Calculations on SeTe₂ [P1, no. 1] (+1% biaxial strain in the (001) plane) with HSE06+D3 yield a calculated band gap of 1.2 eV.
With HSE, we obtain for elemental silicon (Si) [C2/m, no. 12] (at 0.5 GPa) a calculated band gap of 0.8 eV. In experiments on Si (diamond, Fd-3m) at ambient pressure, the band gap is 1.14 eV (298 K).
Calculations on BaBi₂O₄ [Cmcm, no. 63] with evGW0@PBEsol yield a calculated band gap of 1.6 eV.
Calculations on AlCl₆Cs₂Li [Fm3̄m, no. 225] (+1.5% biaxial strain in the (111) plane) with DD-r2SCANH yield a calculated band gap of 7.3 eV.
With optB88-vdW, we obtain for Ba₂Ge₅Pd₂Si [Amm2, no. 38] (+3.6% shear strain between [010] and [100]) a calculated band gap of 0.0 eV.
With PBEsol+SOC, we obtain for ceria (CeO2) [Fm-3m] (-1.6% biaxial strain in the (001) plane) a calculated band gap of 1.9 eV. When unstrained CeO2 (Fm-3m) is measured, the band gap is 3.19 eV.
Calculations on AuO₂Sr [C2/m, no. 12] with SCAN0 yield a calculated band gap of 3.8 eV.
Calculations on aluminium monotelluride (AlTe) [R3̄m, no. 166] (+1.5% biaxial strain in the (0001) plane) with evGW0@r2SCAN yield a calculated band gap of 1.8 eV.
With HSE12, we obtain for CuNaSe [P6₃/mmc, no. 194] a calculated band gap of 1.5 eV.
Calculations on wurtzite cadmium monoxide [P6₃mc, no. 186] (started as wurtzite) with HSE12s yield a calculated band gap of 1.4 eV. As measured, CdO (Fm-3m) has an optical gap of 2.1 eV (mostly optical gaps, may exceed electronic gap).
Calculations on AsCaClMg [R3̄m, no. 166] with LDA (VWN) yield a calculated band gap of 1.8 eV.
With HSE, we obtain for germanium(IV) oxide (GeO₂) [Pnma, no. 62] a calculated band gap of 4.6 eV. Experiment gives GeO2 (amorphous) an optical gap of 5.63 eV.
Calculations on BaC₄Mg [Cmmm, no. 65] with GGA-PBEsol yield a calculated band gap of 1.6 eV.
With HSE, we obtain for Ti₂W [I4/mmm, no. 139] (-3% biaxial strain in the (001) plane) a calculated band gap of 0.0 eV.
With HSE, we obtain for Li3TaSe4 [P-43m] a calculated band gap of 3.6 eV.
Calculations on SSiZr₃ [Cmcm, no. 63] with HSE yield a calculated band gap of 0.0 eV.
Calculations on LaSc2In2N5 [Imm2] with HISS+SOC yield a calculated band gap of 2.3 eV.
With HSE06+D3(BJ), we obtain for InSbTe3 [Cmc21] a calculated band gap of 0.3 eV.
With r²SCAN, we obtain for Ga3AlN2P2 [P3m1] (+1.5% uniaxial strain along [11-20]) a calculated band gap of 0.0 eV.
With evGW@r2SCAN, we obtain for Ge₄HfN₈Si [R3m, no. 160] a calculated band gap of 2.7 eV.
Calculations on TaRuCu [I4mm] with HSE yield a calculated band gap of 0.0 eV.
With MGGAC, we obtain for palladium diphosphide (PdP₂) [C2/c, no. 15] (-2.4% uniaxial strain along [001]) a calculated band gap of 0.8 eV. Experimentally, unstrained PdP2 (C2/c) has a band gap of 0.65 eV.
Calculations on Cs₂F₆RbRh [R3̄, no. 148] with HSE yield a calculated band gap of 4.7 eV.
With HSE, we obtain for SrAl2O4 [C2] (+0.75% biaxial strain in the (010) plane) a calculated band gap of 5.8 eV. Measurements on unstrained SrAl2O4 (P21) find an optical gap of 6.5 eV (onset of fundamental absorption in VUV spectra).